{"formula": "ordered Hg0.25Cd0.75Te", "sg": "No. 38", "xc": "HSE", "lowest zone-centre optic mode frequency (negative when imaginary) [1/cm]": 23.94}
{"formula": "Cd3Pt4Hg", "sg": "I4/mmm", "case": "on the lattice of Cd3Pt4Zn", "xc": "GGA-PBEsol", "DOS near E_F (about ±0.2 eV) [states/eV per atom]": 0.237}
{"formula": "Cu3Ir", "sg": "No. 25", "xc": "PET-MAD-S 1.6 (machine-learned potential)", "volume per atom [A^3/atom]": 12.3}
{"formula": "Ge3PbSi6", "sg": "No. 44", "xc": "HSE", "ΔE_f [eV/atom]": 0.12}
{"formula": "Ca2LaNbO6", "sg": "No. 148", "xc": "r²SCAN", "density [g/cm3]": 4.686, "average nearest-neighbor distance [Å]": 2.107, "unit-cell parameter a [Å]": 5.929, "unit-cell edge length c [Å]": 14.25, "mean distance between the calcium site and the 9 closest atoms [Å]": 2.739}
{"formula": "Cs4I5Tl", "sg": "No. 79", "xc": "PET-OMat-S (machine-learned potential)", "ΔE_f [eV/atom]": -1.49}
{"formula": "HgSe6Zn5", "sg": "No. 21", "xc": "Stillinger-Weber (force field)", "volume per atom [A^3/atom]": 23.6}
{"formula": "Hg3LiPd2Y6", "sg": "No. 107", "xc": "MACE-MPA-0 (machine-learned potential)", "remark": "without LO-TO splitting", "highest Γ-point phonon frequency [1/cm]": 275}
{"formula": "Pb3ZnS4", "sg": "P4/mmm", "xc": "HISS", "remark": "without LO-TO splitting", "highest Γ-point phonon frequency [1/cm]": 335}
{"formula": "Pb3SnS4", "sg": "C2/m", "case": "-1.5% biaxial strain in the (001) plane", "xc": "HSE03", "remark": "doubtful: the gap is so narrow that the bands may be crossed or inverted", "calculated lowest direct bandgap [eV]": 0.287}
{"formula": "Al2C2Ca", "sg": "No. 164", "xc": "r²SCAN", "bulk elastic modulus [GPa]": 133}
{"formula": "Al3NbTi2", "sg": "No. 65", "xc": "PET-OMAD-S (machine-learned potential)", "remark": "without LO-TO splitting", "highest Γ-point phonon frequency [1/cm]": 306}
{"formula": "Ag4CuSi", "sg": "No. 123", "xc": "HSE", "DOS near E_F (about ±0.2 eV) [states/eV per atom]": 0.263}
{"formula": "Al2InRh", "sg": "No. 119", "xc": "r²SCAN", "ΔE_f [eV/atom]": -0.28}
{"formula": "HfHgLaP3", "sg": "No. 11", "xc": "r2SCAN-L", "remark": "doubtful: it includes the strain energy of another functional's geometry", "ΔE_f [eV/atom]": -0.90}
{"formula": "GaIn3SSe3", "sg": "No. 8", "case": "external pressure of 4 GPa", "xc": "rVV10", "volume per atom [A^3/atom]": 25.8}
{"formula": "Ti2Ir", "sg": "I4/mmm", "xc": "GGA-PBEsol", "elastic stiffness constant C13 [GPa]": 145.8, "elastic stiffness constant C33 [GPa]": 275.4, "elastic stiffness constant C44 [GPa]": 129.2, "Drude plasma energy ħω_p averaged over directions [eV]": 4.103, "intraband plasma frequency ω_p (E ∥ ab) [eV]": 4.437, "c-axis Drude plasma frequency [eV]": 3.336}
{"formula": "Cu2Te2S", "sg": "C2/m", "case": "+3% biaxial strain in the (001) plane", "xc": "HSE", "calculated energy band gap [eV]": 0.00}
{"formula": "BaBrS", "sg": "No. 71", "xc": "GGA-PBEsol", "ε(0)": 7.1}
{"formula": "Al2As5BGa2", "sg": "No. 160", "case": "ε_biax = +1.5% in the (10-10) plane, all other strains zero", "xc": "r2SCAN50", "calculated energy band gap [eV]": 2.96}
{"formula": "Cl3Cs2FH2", "sg": "No. 42", "case": "uniaxial [100] strain of +2.4%, laterally clamped", "xc": "GGA-PBEsol", "lowest zone-centre optic mode frequency (negative when imaginary) [1/cm]": -25.43, "mean electronic dielectric constant ε_∞": 2.408, "static refractive index n(0) averaged over directions": 1.552}
{"formula": "Au5Pt", "sg": "No. 65", "case": "ε_biax = -1.2% in the (100) plane", "xc": "EAM (force field)", "volume per atom [A^3/atom]": 17.6}
{"formula": "Mg3MoP4", "sg": "No. 31", "case": "uniaxial [100] strain of +1%, laterally clamped", "xc": "PET-OMAD-S (machine-learned potential)", "energy difference ΔE with respect to the unstrained lattice [meV atom⁻¹]": 0.519, "axial stress under uniaxial loading (tensile positive) [GPa]": 0.704}
{"formula": "MgTiIrTl", "sg": "F-43m", "xc": "LDA", "ΔE_f [eV/atom]": -0.21}
{"formula": "As4OS3", "sg": "No. 1", "case": "ε_biax = -1.5% in the (001) plane", "xc": "rVV10", "remark": "without LO-TO splitting", "highest Γ-point phonon frequency [1/cm]": 483}
{"formula": "Cs3FO4S", "sg": "No. 215", "xc": "DD-RSH-CAM", "calculated energy band gap [eV]": 9.24}
{"formula": "ferroelectric LiNbO3", "sg": "No. 161", "case": "ε_biax = +1% in the (11-20) plane", "xc": "GGA-PBEsol", "calculated lowest direct bandgap [eV]": 3.454, "experimental value": "unstrained LiNbO3 (R3c): smallest direct gap = 4.3 eV (single crystal, 298 K, direct transition)"}
{"formula": "ordered BaSe0.5Te0.5", "sg": "No. 166", "xc": "r2SCAN0", "calculated lowest direct bandgap [eV]": 3.718}
{"formula": "PdSn", "sg": "No. 194", "xc": "AM05", "volume per atom [A^3/atom]": 19.7, "experimental value": "PdSn (Pnma): volume = 18.74 Å³/atom (diffraction)"}
{"formula": "Al4MgO8Zn", "sg": "No. 160", "xc": "vdW-DF-cx", "remark": "doubtful: it includes the strain energy of another functional's geometry", "ΔE_f [eV/atom]": -2.93}
{"formula": "BiS6SbY2", "sg": "No. 6", "xc": "WC", "calculated energy band gap [eV]": 0.78}
{"formula": "CdHg2S3", "sg": "No. 36", "xc": "GW (G0W0 from r2SCAN)", "calculated energy band gap [eV]": 0.71}